Computed values

Task: estimate the PBEsol result for CoNiCu (No. 156).
Answer: volume 11 Å³ per atom

Task: estimate the SevenNet-l3i5 (machine-learned potential) result for wurtzite AlP.
Answer: volume 21 Å³ per atom

Task: estimate the EAM (force field) result for Fe4Co (No. 87).
Answer: volume 12 Å³ per atom

Q: What does PBEsol give for galena (PbS)?
A: The volume is 26 Å³ per atom.
Experimentally, it has a volume of 26.06 Å³/atom (250 K, diffraction).

Task: estimate the r²SCAN result for Lu3Sc5Te (No. 189).
Answer: volume 26 Å³ per atom

Task: estimate the PET-MAD-S 1.6 (machine-learned potential) result for AgCuAl3 (No. 156).
Answer: volume 16 Å³ per atom

Q: What does PBEsol give for HfZr2N3 (No. 71)?
A: The volume is 12 Å³ per atom.

Q: What does PBEsol give for MnIr3Si4 (No. 146)?
A: The volume is 13 Å³ per atom.

Task: estimate the SevenNet-l3i5 (machine-learned potential) result for Ca6As2Cl3Br3 (No. 115).
Answer: volume 29 Å³ per atom

Task: estimate the EAM (force field) result for L12 Ni3Fe (Pm-3m).
Answer: volume 10 Å³ per atom
As measured, it has a volume of 11.14 Å³/atom (diffraction).

Task: estimate the PBE+D3(BJ) result for HfSn2Se6 (C2/m).
Answer: volume 25 Å³ per atom

Task: estimate the PBEsol+D3 result for GaP.
Answer: volume 20 Å³ per atom
Experiment gives GaP (F-43m) a volume of 20.24 Å³/atom (diffraction).

Task: estimate the SevenNet-0 (machine-learned potential) result for heideite (FeTi2S4).
Answer: volume 16 Å³ per atom

Task: estimate the SevenNet-0 (machine-learned potential) result for In3GaAlP5 (No. 44).
Answer: volume 24 Å³ per atom

Task: estimate the PBE result for GeO2 (No. 96).
Answer: volume 16 Å³ per atom
Experiment gives GeO2 (P42/mnm) a volume of 9.26 Å³/atom (diffraction).

Task: estimate the MACE-MPA-0 (machine-learned potential) result for AlCdZr2Ni4In2 (No. 38).
Answer: volume 17 Å³ per atom